Computed values

compound & symmetry & system & method & remark & result & expt. \\
\hline
orthorhombic HfMnGa2 & No. 65 & - & DFT-PBE & - & magnetic moment 0.61 Bohr magnetons per atom & - \\
Rb2AgMnF6 & Fm-3m & -1.6% uniaxial strain along [111] & PET-OMat-S (machine-learned potential) & - & energy relative to the unstrained structure 0.561 meV atom⁻¹; axial stress under uniaxial loading (tensile positive) -0.678 GPa & - \\
Sn3Si4C3Ge4 & R3m & at 6 GPa & DFT (LDA) & - & N(E) within ~0.4 eV of EF 0.295 states/eV per atom & - \\
cubic iron(III) fluoride & No. 221 & (001) plane strained biaxially by +1.6% & HSEsol & - & theoretical E_gap 3.42 eV & - \\
trigonal NbMoN2 & No. 164 & at a pressure of 10 GPa & DFT (r2SCAN) & - & unit-cell parameter a 2.859 Å; cell parameter along the c axis 5.715 Å; ρ 8.900 g/cm^3; average nearest-neighbor distance 2.175 Å; smallest first-neighbour distance of niobium 2.201 Å; longest Nb–neighbour distance in the first coordination sphere 2.201 Å & - \\
fcc niobium dihydride & - & - & DFT (r2SCAN) & - & N(E) within ~0.2 eV of EF 0.320 states/eV per atom; mean carrier speed at the Fermi energy 5.639 10⁵ m/s & - \\
molybdenum disulfide (MoS2) & - & ultrathin sheet, uniaxially strained in-plane by +1.5%, normal to a shortest lattice vector, remaining dimensions unchanged & REBO (force field) & - & wavenumber of the lowest-lying optical phonon at the Brillouin zone centre (negative if imaginary) 281.7 cm-1 & - \\
tetragonal Mn3CoCu2Al6 & No. 123 & at a pressure of 10 GPa & DFT-PBEsol & - & cell volume per atom 11.8 Å³ per atom & - \\
tetragonal Cr6RuRhN2 & No. 123 & - & DFT-PBEsol & doubtful: it includes the strain energy of another functional's geometry & formation energy per atom -0.29 eV atom⁻¹ & - \\
orthorhombic GaAlP2 & No. 26 & - & GLLB-SC & - & effective mass of electrons 0.32 m_e & - \\
cubic Hf3TiO8 & No. 221 & - & DFT-PBEsol & - & formation energy per atom -3.38 eV atom⁻¹ & - \\
Ga3AlB2N6 & Amm2 & at 2 GPa & vdW-DF-cx & - & cell volume per atom 11.6 Å³ per atom & - \\
InGa2AlSb4 & R3m & -3% biaxial strain in the (0001) plane & DFT (r2SCAN) & - & lattice strain Δd/d0 of the (0001) planes 1.550 % & - \\
wurtzite aluminum antimonide & - & shear strain of +3% between the [1-100] and [0001] directions & B3LYP & - & theoretical E_gap 2.17 eV & unstrained AlSb (phase not stated): band gap = 1.6 eV (indirect, approximate absorption edge, optical absorption) \\
orthorhombic Pt2GaSb & No. 31 & - & PET-MAD-S 1.6 (machine-learned potential) & - & cell volume per atom 18.0 Å³ per atom & - \\
orthorhombic GeSc2Te4 & No. 22 & - & DFT-PBEsol & - & unit-cell parameter a 8.219 Å; lattice parameter b 8.221 Å; cell parameter along the c axis 11.52 Å; ρ 5.743 g/cm^3; average nearest-neighbor distance 2.879 Å & - \\
CsKPb2Cl6 & P4/mmm & - & PET-OMat-S+D3(BJ) (machine-learned potential) & - & cell volume per atom 35.9 Å³ per atom & - \\
trigonal SnPt2Se6 & No. 164 & (0001) plane strained biaxially by +1% & rev-vdW-DF2 & - & N(E) within ~0.2 eV of EF 0.184 states/eV per atom; energy relative to the unstrained structure 2.005 meV atom⁻¹; half-trace of the in-plane stress tensor (compression negative) 1.344 GPa & - \\
orthorhombic Hf2ZrTiO8 & No. 25 & - & DFT-PBEsol & - & formation energy per atom -3.41 eV atom⁻¹ & - \\
TiMnFe4 & P-6m2 & - & MACE-MPA-0 (machine-learned potential) & - & G_VRH 81.26 GPa; E_VRH 198.4 GPa; elastic stiffness coefficient c11 237.8 GPa; elastic stiffness coefficient c12 73.22 GPa; elastic stiffness coefficient c13 51.62 GPa; elastic stiffness coefficient c33 238.4 GPa & - \\
monoclinic In6Se7 & No. 11 & at a pressure of 3 GPa & DFT-PBEsol & - & unit-cell parameter a 9.219 Å; lattice parameter b 3.993 Å; cell parameter along the c axis 17.01 Å; ρ 6.705 g/cm^3; average nearest-neighbor distance 2.694 Å; smallest first-neighbour distance of selenium 2.636 Å & In6Se7 (P21/m): a = 9.433 Å (on the paper's own axes) \\
tetragonal LaRhGe3 & No. 107 & (001) plane strained biaxially by +2% & DFT (r2SCAN) & - & cell volume per atom 20.3 Å³ per atom & - \\
RuO2 & Pa-3 & at 3 GPa & DFT-PBE & - & N(E) within ~0.4 eV of EF 0.523 states/eV per atom; ΔH relative to the rutile-type structure 55.25 meV atom⁻¹ & - \\
trigonal In3V5O14 & No. 157 & - & PBE+U & - & cell volume per atom 16.4 Å³ per atom & - \\